Calculated properties

We ran HSE06 on cubic MnCo in Pm-3m, #221 (+3.6% isotropic strain within the (110) plane) and found that its net spin moment is 2.86 Bohr magnetons per atom.

When triclinic CuHg₂GaTeS₃ in P1, #1 is calculated with r2SCAN, the E_form is -0.40 eV/atom.

We ran LDA on WTa2Pt in P4/mmm (on the lattice of WMo2Pt) and found that its near-Fermi-level density of states (DOS, window half-width ≈ 0.2 eV) is 1.039 states/eV per atom, its elastic stiffness c12 is 384.9 GPa, its elastic stiffness c13 is 358.2 GPa, its elastic stiffness c33 is 384.9 GPa and its elastic stiffness c44 is 122.3 GPa.

When tetragonal ZrPdAg in P4/nmm, #129 is calculated with EAM (force field) (remark: without LO-TO splitting), the highest phonon wavenumber at q = 0 (without LO–TO splitting) is 201 1/cm.

We ran GW (G0W0@HSE06) on tetragonal AlB₃N₄ in P-4m2, #115 (uniaxial [110] strain of +3%) and found that its calculated band gap is 5.01 eV.

When triclinic Ag₂InGaBr₄I₄ in P1, #1 is calculated with DD-RSH-CAM, the calculated band gap is 4.58 eV.

We ran r2SCAN on Ti2Ag in I4/mmm (-0.5% uniaxial strain along [001]) and found that its minimum optical phonon frequency ω_min at the Γ point (imaginary modes negative) is 131.0 1/cm.

When monoclinic MgGeO₃ in P2₁/m, #11 is calculated with HSE06+D3, the minimum optical phonon frequency ω_min at the Γ point (imaginary modes negative) is 88.61 1/cm.

When monoclinic ordered Ca₀.₅Sr₀.₅F in C2/m, #12 is calculated with r2SCAN+SOC, the near-Fermi-level density of states (DOS, window half-width ≈ 0.4 eV) is 0.431 states/eV per atom.

We ran evGW0@r2SCAN on chalcopyrite MgSiAs₂ in I-42d, #122 and found that its calculated band gap is 1.86 eV. Measurements on it find a band gap of 1.83 eV.

We ran HSEsol on rhombohedral Ba₂Mg₃Si in R-3m, #166 and found that its minimum optical phonon frequency ω_min at the Γ point (imaginary modes negative) is 47.51 1/cm.

We ran AM05 on orthorhombic AuSnSb₂ in Cmmm, #65 and found that its minimum optical phonon frequency ω_min at the Γ point (imaginary modes negative) is 60.49 1/cm.

When rhombohedral Cd₄ZnS₄Se in R3m, #160 is calculated with PBEsol+U, the hole conductivity effective mass (directional harmonic mean) is 0.274 mₑ.

When Mg2HgI4 in R-3m is calculated with r2SCAN+rVV10, the hole conductivity effective mass (directional harmonic mean) is 1.864 mₑ.

When LaHg3Al in I4mm (+1% biaxial strain in the (001) plane, other dimensions held) is calculated with PBEsol, the minimum optical phonon frequency ω_min at the Γ point (imaginary modes negative) is 30.97 1/cm.

We ran DD-r2SCANH on cubic BN in F-43m, #216 (+1.6% isotropic strain within the (110) plane) and found that its calculated band gap is 6.42 eV. In experiments on unstrained BN (cubic (zincblende), F-43m), the band gap is 6.0 eV (indirect).

We ran DD-RSH-CAM on monoclinic ordered WSe₀.₂₅Te₁.₇₅ in Cm, #8 and found that its calculated band gap is 1.13 eV.

We ran HSE06 on CsAgOsO4 in I-4 (on the lattice of CsNaOsO4) and found that its calculated band gap is 2.01 eV.

We ran r2SCAN on trigonal BaMoAsO₆ in P312, #149 and found that its atomic volume is 14.5 A^3/atom.

We ran r2SCAN on BaPb2SnTe4 in P4/mmm and found that its minimum optical phonon frequency ω_min at the Γ point (imaginary modes negative) is -59.44 1/cm.

When trigonal AlSnO₃ in P-31m, #162 (using the AlGeO₃ cell parameters) is calculated with MS-PBEl, the calculated band gap is 2.85 eV.

When Sc2GaAlN4 in P3m1 is calculated with LDA+SOC, the compression modulus is 174 GPa.

We ran HSE06 on cubic ScAgCuMg in F-43m, #216 and found that its atomic volume is 17.9 A^3/atom.

We ran HSE06 on tetragonal CaAg₂SnSe₄ in I-4, #82 (remark: doubtful: it includes the strain energy of another functional's geometry) and found that its E_form is -0.73 eV/atom.

When PbSe2 in I4/mcm is calculated with N12, the minimum optical phonon frequency ω_min at the Γ point (imaginary modes negative) is -46.72 1/cm.

When K2LiScI3Br3 in Cm is calculated with r2SCAN, the atomic volume is 33.7 A^3/atom.

When tetragonal LaZr₂Ir₂ in I4/mmm, #139 (P = 3 GPa) is calculated with PET-MAD-S 1.6 (machine-learned potential), the atomic volume is 22.2 A^3/atom.

When monoclinic Sc₅InN₆ in P2/m, #10 is calculated with PET-MAD-S 1.6 (machine-learned potential), the atomic volume is 11.5 A^3/atom.

We ran r2SCAN on rhombohedral TiO₃ in R-3m, #166 (remark: doubtful) and found that its mean nearest-neighbour (NN) spacing is 1.924 Å and its average Ti-site bond length (6 nearest neighbors) is 1.924 Å.

When triclinic Zn₂P₂Se₅S in P1, #1 is calculated with HSE06+D3, the maximum phonon frequency at Γ (simulation cell) is 560.0 1/cm and the mixing energy relative to ZnPS₃ and ZnPSe₃ in the R-3 structure is 2.813 meV per atom.

We ran PBEsol on tetragonal MgYPd₂ in P4/mmm, #123 and found that its near-Fermi-level density of states (DOS, window half-width ≈ 0.2 eV) is 0.402 states/eV per atom, its average Fermi velocity is 6.683 10⁵ m/s, its shear modulus (VRH average) is 34.20 GPa, its polycrystalline Young's modulus (Hill) is 92.08 GPa, its elastic stiffness c11 is 124.6 GPa and its elastic stiffness c12 is 82.76 GPa.

We ran PBEsol on monoclinic CuAl in P2/m, #10 and found that its atomic volume is 13.0 A^3/atom. In the lab, CuAl (C2/m) shows a volume of 14.03 Å³/atom (diffraction).